Computed values

Compound	Symmetry	Case	observed	Functional	Average volume per atom [Å³/atom]
2H-CuGaO2	P63/mmc	-	CuGaO2 (R-3m): volume 11.32 Å³/atom (diffraction)	GGA-PBEsol	11
C14 HfFe2	-	-	-	GGA-PBEsol	13
Janus SnSSe	-	-	-	r2SCAN+D3(BJ)	25
RuCoAl2	P4/mmm	-	-	DFT-LDA	12
Bi6TeSe5	P3m1	(0001) in-plane biaxial strain of -1.5%	-	GFN1-xTB (tight binding)	27
Pt3PdSi4	Pm	(100) in-plane biaxial strain of +1.2%	-	SevenNet-l3i5 (machine-learned potential)	16
hcp Ir	-	-	Ir (Fm-3m): volume 14.15 Å³/atom (diffraction)	GFN1-xTB (tight binding)	15
MgMn6Sn6	P6/mmm	ferromagnetic order	-	GGA-PBEsol	17
Sr2B2CrO7	P-421m	-	-	PBE+U	12
YGa2N3	Cm	under 5 GPa	-	GGA-PBEsol	13
ZrNbSe2Te2	P2/m	-	-	SevenNet-l3i5 (machine-learned potential)	28
Cd5Ga3	Pmmm	(010) in-plane biaxial strain of +1%	-	GGA-PBEsol	20